crystal & space group & expt. & method & formation energy [eV/atom] \\
\hline
MgFeGe2O6 & C2/c & - & r2SCAN+U & -2.11 \\
Y5Sb3 & P6_3/mcm & formation enthalpy -888.4 kJ/mol (powder, high-temperature direct synthesis calorimetry) & r²SCAN & -1.09 \\
omega-Zr & P6/mmm & - & r²SCAN & 0.00 \\
C6H3O4N2Cl & P2_1/c & - & r2SCAN+rVV10 & -0.09 \\
Ca3SiBr2 & C2/m & - & r²SCAN & -1.40 \\
Na3Sc2IrO6 & C2/m & - & r²SCAN & -2.46 \\
Na2Mn2S3 & C2/c & - & r²SCAN & -1.25 \\
AlVO3 & P-1 & - & r2SCAN+U & -2.93 \\
LaFe4Sb12 & Im-3 & - & r²SCAN & -0.14 \\
Tl2MnSiTe4 & I-42m & - & r2SCAN+rVV10 & -0.36 \\
La2Mn3IrSi4 & P-4m2 & - & r²SCAN & -0.76 \\
calcium tellurite & P2_1 & CaTeO3 (phase not stated): formation enthalpy -1123 kJ/mol & r²SCAN & -2.12 \\
MgPt2Si2 & P2_1/m & - & r²SCAN & -0.65 \\
SrNiH6 & R-3m & - & r²SCAN & -0.33 \\
La2Cu6P5 & I4/mmm & - & r²SCAN & -0.67 \\
SrCa2(PO4)2 & R-3m & - & r²SCAN & -3.12 \\
YAl2Ge2 & P-3m1 & - & r²SCAN & -0.48 \\
aphthitalite (tripotassium sodium disulfate) & - & - & r²SCAN & -2.03 \\
rock-salt niobium(IV) carbide & - & formation enthalpy -33 kcal/mol (NaCl type, 298 K) & r²SCAN & -0.64 \\
Nb5Pd4P4 & I4/m & - & r²SCAN & -0.82 \\
CrMnSi2 & P2_1 & - & r²SCAN & -0.26 \\
cubic trivanadium silicide & - & formation enthalpy -163 kJ/mol (give or take 0.018, at 298.15 K, by fluorine combustion calorimetry) & r²SCAN & -0.51 \\
ZrWO4 & I4_1/amd & - & r²SCAN & -2.73 \\
LiFeP & P4/nmm & - & r²SCAN & -0.60 \\